Calculated properties

Bi1 O6 Ru1 Sr2 (Fm-3m) / PBEsol (remark: not the ground state) / density: 6.631 g/cm³ / mean distance to the nearest neighbour: 2.170 Å / lattice constant a: 8.350 Å
Bi2 Ga8 P5 Sb1 (R3m) / PBEsol / density: 5.473 g/cm³ / mean distance to the nearest neighbour: 2.416 Å / lattice constant a: 4.044 Å / lattice constant c: 80.51 Å / mean distance from the Bi site to its 4 nearest neighbours: 2.657 Å
Ce1 Cu1 H1 Si1 (P-3m1) / PBE / density: 6.421 g/cm³ / mean distance to the nearest neighbour: 2.128 Å / lattice constant a: 4.095 Å / lattice constant c: 8.291 Å / mean distance from the Si site to its 4 nearest neighbours: 2.422 Å
Cr2 Mo1 O9 (Cmmm) / PBE / density: 3.476 g/cm³ / mean distance to the nearest neighbour: 1.823 Å / lattice constant a: 7.024 Å / lattice constant b: 12.62 Å / lattice constant c: 3.707 Å / mean distance from the Cr site to its 6 nearest neighbours: 1.823 Å
Ta (Fm-3m) / r2SCAN / density: 16.08 g/cm³ / mean distance to the nearest neighbour: 2.978 Å / lattice constant a: 4.212 Å / shortest distance from Ta to another atom: 2.978 Å [lab value: Ta (Im-3m): density 16.6 g/cm³ (bulk)]
Cd3 Mg1 Se4 (P-43m) / PBEsol / density: 5.109 g/cm³ / mean distance to the nearest neighbour: 2.594 Å / lattice constant a: 6.038 Å / mean distance from the Mg site to its 4 nearest neighbours: 2.574 Å
Ga1 In1 N2 (P3m1) / LDA / density: 6.779 g/cm³ / mean distance to the nearest neighbour: 1.991 Å / lattice constant a: 3.320 Å / lattice constant c: 10.91 Å / mean distance from the N site to its 4 nearest neighbours: 2.040 Å
Mo1 Se3 Te1 Ti1 (P3m1) / PBE+D3(BJ) / density: 6.600 g/cm³ / mean distance to the nearest neighbour: 2.575 Å / lattice constant a: 3.418 Å / lattice constant c: 12.64 Å / mean distance from the Ti site to its 6 nearest neighbours: 2.552 Å
Ir1 Pb1 (Pm-3m) / r2SCAN / density: 17.30 g/cm³ / mean distance to the nearest neighbour: 2.920 Å / lattice constant a: 3.372 Å / shortest distance from Pb to another atom: 2.920 Å
Ba3 O9 Sn1 Ti2 (Amm2) / PBE / density: 6.218 g/cm³ / mean distance to the nearest neighbour: 2.152 Å / lattice constant a: 4.088 Å / lattice constant b: 17.36 Å / lattice constant c: 5.798 Å / mean distance from the Ba site to its first shell of neighbours: 2.867 Å
NaTlI2 (P4/mmm) / PBE / density: 5.484 g/cm³ / mean distance to the nearest neighbour: 3.587 Å / lattice constant a: 4.163 Å / lattice constant c: 8.405 Å / mean distance from the Na site to its 8 nearest neighbours: 3.557 Å
NiSi2 (Fm-3m), -1.2% uniaxial strain along [001] / PBE / density: 4.742 g/cm³ / mean distance to the nearest neighbour: 2.355 Å / shortest distance from Ni to its first shell of neighbours: 2.355 Å / longest distance from Ni to its first shell of neighbours: 2.355 Å / mean transverse strain: 0.484 % [lab value: unstrained NiSi2 (C1 (CaF2 type), Fm-3m): density 4.84 g/cm³]
Se1 Te1 W1 (P-3m1), P-3m1 order with 14% unlike pairs / rev-vdW-DF2 / density: 9.417 g/cm³ / mean distance to the nearest neighbour: 2.616 Å / lattice constant a: 3.418 Å / lattice constant c: 27.22 Å
S1 Se3 Sn2 (P3m1) / PBE+D3(BJ) / density: 5.652 g/cm³ / mean distance to the nearest neighbour: 2.686 Å / lattice constant a: 3.797 Å / lattice constant c: 11.91 Å / mean distance from the Sn site to its 6 nearest neighbours: 2.694 Å
Co1 Ru1 (P3m1) / PBEsol / density: 11.05 g/cm³ / mean distance to the nearest neighbour: 2.513 Å / lattice constant a: 2.592 Å / lattice constant c: 12.40 Å / mean distance from the Ru site to its 12 nearest neighbours: 2.589 Å
Al2 Nb1 O8 Ta1 (Immm) / r2SCAN / density: 6.113 g/cm³ / mean distance to the nearest neighbour: 1.938 Å / lattice constant a: 5.978 Å / lattice constant b: 6.381 Å / lattice constant c: 6.492 Å / mean distance from the Al site to its 6 nearest neighbours: 1.932 Å
Cu3 P4 Zn3 (P-43m) / PBE / density: 5.005 g/cm³ / mean distance to the nearest neighbour: 2.379 Å / lattice constant a: 5.534 Å / mean distance from the Cu site to its 4 nearest neighbours: 2.345 Å
Ba1 Cd2 Sb2 (P-3m1) / PBE / density: 6.000 g/cm³ / mean distance to the nearest neighbour: 3.057 Å / lattice constant a: 4.872 Å / lattice constant c: 8.156 Å / mean distance from the Sb site to its 4 nearest neighbours: 2.956 Å [lab value: a = 4.77, c = 8.08 Å (single crystal, single-crystal X-ray diffraction)]
Ag1 Al2 Cu5 (Amm2) / PBE / density: 7.456 g/cm³ / mean distance to the nearest neighbour: 2.610 Å / lattice constant a: 4.315 Å / lattice constant b: 5.401 Å / lattice constant c: 9.165 Å / mean distance from the Al site to its 12 nearest neighbours: 2.663 Å
Mg2Cd2S3Se (P3m1) / PBEsol / density: 3.803 g/cm³ / mean distance to the nearest neighbour: 2.498 Å / lattice constant a: 4.116 Å / lattice constant c: 13.35 Å / mean distance from the Cd site to its 4 nearest neighbours: 2.548 Å
MgZn4Se2Te3 (I-4m2) / PBEsol / density: 5.194 g/cm³ / mean distance to the nearest neighbour: 2.559 Å / lattice constant a: 4.226 Å / lattice constant c: 29.59 Å / mean distance from the Zn site to its 4 nearest neighbours: 2.583 Å
Br3 Cl3 Cs2 Pb2 (P-4m2) / PBE / density: 4.202 g/cm³ / mean distance to the nearest neighbour: 3.152 Å / lattice constant a: 5.879 Å / lattice constant c: 11.74 Å / mean distance from the Pb site to its 6 nearest neighbours: 2.938 Å
Ga1 Mo1 (Cmcm) / r2SCAN / density: 9.142 g/cm³ / mean distance to the nearest neighbour: 2.587 Å / lattice constant a: 2.737 Å / lattice constant b: 10.05 Å / lattice constant c: 4.377 Å / mean distance from the Ga site to its 2 nearest neighbours: 2.593 Å
AuGaS2 (R-3m) / PBEsol / density: 6.933 g/cm³ / mean distance to the nearest neighbour: 2.318 Å / lattice constant a: 3.580 Å / lattice constant c: 21.41 Å / mean distance from the Ga site to its 6 nearest neighbours: 2.437 Å